Simulation summary

CaMo6S8 in R-3, uniaxial strain ε = +1.6% along [0001]; revPBE (remark: doubtful); density of electronic states g(E) within roughly 0.4 eV on either side of the Fermi level 0.455 states/eV per atom
GaB3N2P2 in Cm, +1% biaxial strain in the (001) plane; GFN1-xTB (tight binding); density of electronic states g(E) within roughly 0.4 eV on either side of the Fermi level 0.118 states/eV per atom
NiFe3B4 in Pmn2_1, under biaxial strain of +2.25% in the (100) plane; SCAN; density of electronic states g(E) within roughly 0.4 eV on either side of the Fermi level 0.556 states/eV per atom; spin polarization ratio near the Fermi energy -30.24 %; largest local magnetic moment (spin contribution) 1.968 μ_B
Nb2ZrPb3O9 in P4mm, uniaxial strain ε = +1.6% along [001]; DFT-r2SCAN; density of electronic states g(E) within roughly 0.4 eV on either side of the Fermi level 0.286 states/eV per atom; ΔE vs. the undeformed cell 2.145 meV atom⁻¹; uniaxial tensile stress (negative in compression) 3.050 GPa
NbTa2C3 in P-6m2, uniaxial strain ε = -3% along [0001]; optB88-vdW; density of electronic states g(E) within roughly 0.4 eV on either side of the Fermi level 0.406 states/eV per atom
Ge11C in P3m1, +1.6% biaxial strain in the (0001) plane, other dimensions held; DFT-r2SCAN; density of electronic states g(E) within roughly 0.4 eV on either side of the Fermi level 0.074 states/eV per atom; ΔE vs. the undeformed cell 5.990 meV atom⁻¹; average in-plane stress (σxx + σyy)/2 (tensile > 0) 2.876 GPa
Ga5VTi in Pmc2_1, under biaxial strain of -1% in the (010) plane; DFT-PBEsol; density of electronic states g(E) within roughly 0.4 eV on either side of the Fermi level 0.479 states/eV per atom
Mo2Re2SSe7 in P3m1; PBE+D3(BJ); density of electronic states g(E) within roughly 0.4 eV on either side of the Fermi level 0.475 states/eV per atom
Mn2AsCl in P4mm; PBEsol+SOC (remark: doubtful); density of electronic states g(E) within roughly 0.4 eV on either side of the Fermi level 0.341 states/eV per atom
Pt6PbMgO8 in Pm-3; DFT (LDA) (remark: doubtful); density of electronic states g(E) within roughly 0.4 eV on either side of the Fermi level 0.250 states/eV per atom
NbTa2HfO8 in Imm2, uniaxial strain ε = -1% along [010]; DFT-r2SCAN; density of electronic states g(E) within roughly 0.4 eV on either side of the Fermi level 0.288 states/eV per atom; ΔE vs. the undeformed cell 1.597 meV atom⁻¹; uniaxial tensile stress (negative in compression) -3.814 GPa
FeSrO2 in P4/mmm, FM spin arrangement; WC; density of electronic states g(E) within roughly 0.4 eV on either side of the Fermi level 0.445 states/eV per atom; spin polarization ratio near the Fermi energy -64.91 %; largest local magnetic moment (spin contribution) 2.816 μ_B; vs observed: FeSrO2 (P4/mmm): ordered moment 3.6 μB (for Fe, at 10 K, by neutron diffraction, on a powder)
Nb2CN in P4/mmm; DFT-r2SCAN; density of electronic states g(E) within roughly 0.4 eV on either side of the Fermi level 0.395 states/eV per atom
Mo2V2S7Se in Pm, -1% uniaxial strain along [001]; PBE+D3(BJ); density of electronic states g(E) within roughly 0.4 eV on either side of the Fermi level 0.314 states/eV per atom; spin polarization ratio near the Fermi energy -21.55 %; largest local magnetic moment (spin contribution) 0.673 μ_B; ΔE vs. the undeformed cell 0.471 meV atom⁻¹; uniaxial tensile stress (negative in compression) -0.692 GPa
Hf4Ni7Ge6 in Im-3m, +1.6% uniaxial strain along [001]; DFT (LDA); density of electronic states g(E) within roughly 0.4 eV on either side of the Fermi level 0.736 states/eV per atom
V8N5 in Cmmm, in the unit cell of Nb8N5; DFT-PBE; density of electronic states g(E) within roughly 0.4 eV on either side of the Fermi level 0.947 states/eV per atom
MoNb7N8 in Pmm2, under biaxial strain of -1.6% in the (010) plane; DFT-PBE; density of electronic states g(E) within roughly 0.4 eV on either side of the Fermi level 0.201 states/eV per atom; ΔE vs. the undeformed cell 12.29 meV atom⁻¹; average in-plane stress (σxx + σyy)/2 (tensile > 0) -11.73 GPa
Pt2NCl in P4_2, in the unit cell of Pd2NCl; DFT-PBE; density of electronic states g(E) within roughly 0.4 eV on either side of the Fermi level 0.531 states/eV per atom
ferberite (FeWO4) in P2/c, spins ferromagnetic; LAK; density of electronic states g(E) within roughly 0.4 eV on either side of the Fermi level 0.420 states/eV per atom; spin polarization ratio near the Fermi energy -99.29 %; largest local magnetic moment (spin contribution) 3.779 μ_B; vs observed: FeWO4 (P2/c): ordered moment 4.75 μB (for Fe, 30 K, neutron powder diffraction)
NdC3O6H3 in R3m; DFT-r2SCAN (remark: doubtful); density of electronic states g(E) within roughly 0.4 eV on either side of the Fermi level 0.218 states/eV per atom
Sn2Nb in Fddd; WC; density of electronic states g(E) within roughly 0.4 eV on either side of the Fermi level 0.514 states/eV per atom
CrTaN2 in P3m1, non-spin-polarized; SCAN; density of electronic states g(E) within roughly 0.4 eV on either side of the Fermi level 0.560 states/eV per atom
Hf3Mn3YGe6 in P6mm; AM05; density of electronic states g(E) within roughly 0.4 eV on either side of the Fermi level 0.655 states/eV per atom; spin polarization ratio near the Fermi energy -0.49 %; largest local magnetic moment (spin contribution) 2.051 μ_B
Ge7C in C2/m, +2.25% biaxial strain in the (001) plane, other dimensions held; optB88-vdW; density of electronic states g(E) within roughly 0.4 eV on either side of the Fermi level 0.133 states/eV per atom
ordered Ge0.5Si5.5C in R3m, +2.4% biaxial strain in (0001), no Poisson relaxation; GFN1-xTB (tight binding); density of electronic states g(E) within roughly 0.4 eV on either side of the Fermi level 0.111 states/eV per atom
Ti2TaBa3O9 in P4/mmm, -4.5% strain along the [100] axis, no transverse cell relaxation; DFT-PBE (remark: doubtful); density of electronic states g(E) within roughly 0.4 eV on either side of the Fermi level 0.187 states/eV per atom
hexagonal Laves phase Al2Hf, under biaxial strain of +1% in the (0001) plane; AM05 (remark: doubtful: the average over energy may be far from the value at the Fermi level itself, and can even change the other way); density of electronic states g(E) within roughly 0.4 eV on either side of the Fermi level 0.379 states/eV per atom
AuInSn in Amm2, -1% uniaxial strain along [001]; DFT (LDA); density of electronic states g(E) within roughly 0.4 eV on either side of the Fermi level 0.389 states/eV per atom
Mo2W2Ge3Si5 in Pm; DFT (LDA); density of electronic states g(E) within roughly 0.4 eV on either side of the Fermi level 0.173 states/eV per atom
HfTi3AlN3 in P-6m2, +1% uniaxial strain along [11-20]; DFT-PBE; density of electronic states g(E) within roughly 0.4 eV on either side of the Fermi level 0.286 states/eV per atom
VLiH4 in I4_1md; DFT-PBE (remark: not the ground state); density of electronic states g(E) within roughly 0.4 eV on either side of the Fermi level 0.343 states/eV per atom; spin polarization ratio near the Fermi energy 92.78 %; largest local magnetic moment (spin contribution) 1.701 μ_B
ordered PtS0.75Se1.25 in P3m1, under +4.5% shear between [0001] and [1-100]; MS2; density of electronic states g(E) within roughly 0.4 eV on either side of the Fermi level 0.161 states/eV per atom